PBEsol run on neodymium boride (NdB6) in Pm-3m, pressurized to 2.5 GPa finished: DOS within ~0.2 eV of EF = 1.980 states/eV per atom, spin polarization near the Fermi level = 96.12 %, maximum local spin moment = 3.107 Bohr magnetons; vs expt.: NdB6 (Pm-3m) at ambient pressure: ordered moment 1.74 μB (for Nd, roughly)
PBEsol run on strontium zirconium ruthenium oxide (Sr2ZrRuO6) in I4/m, (001) in-plane biaxial strain of -1.5% (remark: doubtful: the average over energy may be far from the value at the Fermi level itself, and can even change the other way) finished: DOS within ~0.2 eV of EF = 0.268 states/eV per atom
PBE run on strontium lead hafnium oxide (SrPbHf2O6) in Pmm2 (remark: doubtful) finished: effective mass of electrons = 1.06 mₑ
PBEsol run on C40 VSi2 in P6_222 finished: V/N = 12 Å^3/atom; vs expt.: volume 12.82 Å³/atom (diffraction)
PET-OMat-S (machine-learned potential) run on tantalum germanide (Ta5Ge3) in I4/mcm, (001) in-plane biaxial strain of +1.5% finished: E_strain = 8.442 meV atom⁻¹, mean in-plane normal stress in the tension-positive convention = 5.213 GPa
GFN1-xTB (tight binding) run on GeSi9 in Cm finished: V/N = 22 Å^3/atom
PET-OMAD-S (machine-learned potential) run on wurtzite CdSe in P63mc, +0.8% biaxial strain in the (11-20) plane (remark: without LO-TO splitting) finished: ω_max(Γ) = 181 cm^-1
PBEsol run on hafnium silicide (HfSi2) in Fddd finished: V/N = 16 Å^3/atom; vs expt.: HfSi2 (Cmcm): volume 16.23 Å³/atom (diffraction)
PBEsol run on ordered CdS0.5Se0.5 in P3m1, (11-20) in-plane biaxial strain of +3% finished: lattice strain Δd/d0 of the (11-20) planes = -3.096 %
PBEsol run on HfTiNb2N4 in Pmm2, +0.75% biaxial strain in the (001) plane finished: longest Nb–neighbour distance in the first coordination sphere = 2.256 Å, lattice strain Δd/d0 of the (001) planes = -0.564 %
PBEsol run on sodium manganese oxide (NaMnO2) in P-1, under biaxial strain of -3% in the (001) plane, other dimensions fixed finished: mean NN distance = 1.983 Å, smallest first-neighbour distance of sodium = 2.277 Å, longest Na–neighbour distance in the first coordination sphere = 2.366 Å
r2SCAN run on GaInB2N4 in P4/mmm finished: DOS within ~0.2 eV of EF = 0.085 states/eV per atom
HSE06 run on GeSe, sheet finished: calculated smallest valence-to-conduction band gap at the same k-point = 1.256 eV
PW91 run on CoCu3Al5 intermetallic in P2/m, pressurized to 2 GPa finished: DOS within ~0.2 eV of EF = 0.429 states/eV per atom, spin polarization near the Fermi level = -8.53 %
PBEsol run on barium aluminum zirconium oxide (BaAl2ZrO6) in P2_1/m finished: calculated bandgap energy = 2.2 eV
LDA run on Nb2Si3C5 in P3m1, on the lattice of Ti2Si3C5 finished: DOS within ~0.2 eV of EF = 0.367 states/eV per atom
PET-MAD-S 1.6+D3(BJ) (machine-learned potential) run on calcium tin oxide (Ca2SnO4) in Pbam, uniaxially strained by -0.5% along [001] finished: lowest zone-center optical phonon frequency (negative if imaginary) = 106.7 cm^-1
PBE run on Ga2AsSb in P3m1 finished: bulk modulus B = 51 GPa
PBEsol run on beryllium mercury zinc telluride (BeHg3Zn2Te6) in Cm finished: V/N = 30 Å^3/atom
r2SCAN run on Pt2SSe3, sheet (remark: doubtful) finished: E_vac − E_CBM = 4.3 eV
PBE run on cesium sodium gold chloride (Cs2NaAuCl6) in I4/mmm finished: calculated bandgap energy = 1.1 eV
PBEsol run on strontium titanium lead oxide (Sr2TiPbO6) in I4/m finished: effective mass of electrons = 0.39 mₑ
r2SCAN run on B4Ge in R-3m finished: mass density = 3.967 g/cm3, mean NN distance = 1.855 Å, cell parameter a = 6.302 Å, unit-cell edge length c = 12.69 Å, average distance from the Ge site to its first coordination shell = 2.160 Å
GFN1-xTB (tight binding) run on RuCo2NiSi8 in C2/m finished: V/N = 15 Å^3/atom
PBE run on yttrium aluminum silicide (YAl2Si2) in P-3m1 finished: mass density = 3.282 g/cm3, mean NN distance = 2.601 Å, cell parameter a = 4.208 Å, unit-cell edge length c = 6.566 Å, average distance from the Y site to its 6 nearest neighbors = 2.969 Å; vs expt.: a = 4.195, c = 6.581 Å (powder, X-ray diffraction)
r2SCAN run on GeSc2SeTe3 in Imm2 finished: V/N = 28 Å^3/atom
PBEsol run on cubic SrHfO3 finished: energy per atom referenced to the Cmcm structure = 33.46 meV atom⁻¹
SCAN run on AuMn intermetallic in Pm-3m (remark: not the ground state) finished: DOS within ~0.2 eV of EF = 0.400 states/eV per atom, mean Fermi speed = 9.557 10⁵ m/s, spin polarization near the Fermi level = -30.99 %, maximum local spin moment = 4.026 Bohr magnetons; vs expt.: AuMn (CsCl type, tetragonally distorted at room temperature, P4/mmm): ordered moment 4.6 μB (for Mn, extrapolated to 0 K)
PBE+U run on Na10EuPb12 intermetallic in I-43m finished: ΔEf = -0.2 eV/atom
SevenNet-0 (machine-learned potential) run on strontium aluminum zirconium oxide (SrAl2ZrO6) in R32 (remark: without LO-TO splitting) finished: ω_max(Γ) = 782 cm^-1
PBE run on ordered Ga0.5Al0.5N in Pmn2_1 finished: calculated bandgap energy = 2.7 eV
r2SCAN run on low-cristobalite AlPO4 finished: V/N = 15 Å^3/atom; vs expt.: AlPO4 (P3221): volume 12.88 Å³/atom (298 K, diffraction)